Simulation summary

compound & symmetry & experimental value & functional & mean atomic volume [Å3/atom] \\
\hline
CoNiSi4 & C2/m, No. 12 & - & PET-OMAD-S (machine-learned potential) & 12.7 \\
gallium antimonide (GaSb) & - & - & PET-MAD-S 1.6+D3(BJ) (machine-learned potential) & 28.4 \\
Sc2Ni2Sn & P4/mbm, No. 127 & volume = 17.00 Å³/atom (diffraction) & PBEsol & 16.5 \\
Al2Cu & P-3m1, No. 164 & Al2Cu (I4/mcm): volume = 14.96 Å³/atom (diffraction) & PET-OMat-S (machine-learned potential) & 14.6 \\
Ca3CoTiO6 & R-3c, No. 167 & - & CHGNet 0.3.0 (machine-learned potential) & 12.3 \\
CSi3 & P3m1, No. 156 & - & PET-OMat-S (machine-learned potential) & 14.8 \\
TaWC2 & Pmm2 & - & WC & 10.9 \\
Sr2CaMoO6 & Fm-3m, No. 225 & Sr2CaMoO6 (P21/c): volume = 13.79 Å³/atom (diffraction) & r2SCAN & 14.1 \\
Zn3MoN4 & Pmn2_1, No. 31 & volume = 12.33 Å³/atom (295 K, diffraction) & PBEsol & 11.9 \\
Al3P2Sb & Imm2, No. 44 & - & PET-MAD-S 1.6+D3(BJ) (machine-learned potential) & 22.8 \\
HfZr2Ti3H6 & Pm, No. 6 & - & vdW-DF-cx & 11.3 \\
InGa3O6 & Cm, No. 8 & - & MACE-MPA-0+D3(BJ) (machine-learned potential) & 11.6 \\
AlBNP & Cm & - & PBEsol & 11.8 \\
Y2Sc3N5 & I4/mmm, No. 139 & - & PET-OMat-S (machine-learned potential) & 12.9 \\
Na2Li2Ta3NbO12 & R3, No. 146 & - & MACE-MPA-0 (machine-learned potential) & 11.8 \\
YScAl2N4 & Pmmm, No. 47 & - & LDA & 10.7 \\
Sr2CaPbO & P4/mmm, No. 123 & - & PBEsol & 25.4 \\
Li3As & Pm-3m & Li3As (P63/mmc): volume = 16.27 Å³/atom (diffraction) & PBEsol & 15.2 \\
CuBS2 & I-42d, No. 122 & - & PBE & 14.4 \\
Li2MgHg & P4/mmm, No. 123 & - & r2SCAN & 18.6 \\
ε-Ag3Sn & Pmmn, No. 59 & volume = 18.49 Å³/atom (diffraction) & PET-OMat-S (machine-learned potential) & 19.5 \\
titanium dioxide-B & - & TiO2 (P42/mnm): volume = 10.41 Å³/atom (diffraction) & r2SCAN & 11.9 \\
skippenite (Bi2Se2Te) & R-3m & volume = 29.43 Å³/atom (diffraction) & PBE+D3(BJ) & 29.8 \\
monoclinic copper(II) fluoride & - & volume = 11.57 Å³/atom (diffraction) & PET-MAD-S 1.6 (machine-learned potential) & 11.4 \\
B2 CoTi & Pm-3m & - & EAM (force field) & 14.2 \\
Li2TaNbO6 & R3, No. 146 & - & PBE & 10.9 \\
MnCo2Ni & Pmm2 & - & SevenNet-0 (machine-learned potential) & 10.9 \\
CdSiCTe & R3m, No. 160 & - & PBEsol & 21.7 \\
L11 CuNi & R-3m & - & EAM (force field) & 11.4 \\
Ba3Ta2O8 & R-3m, No. 166 & - & SevenNet-l3i5+D3(BJ) (machine-learned potential) & 17.8 \\
WMo2CrN4 & P-3m1, No. 164 & - & LDA & 9.3 \\
PtNi3 & Cmmm & - & EAM (force field) & 11.5 \\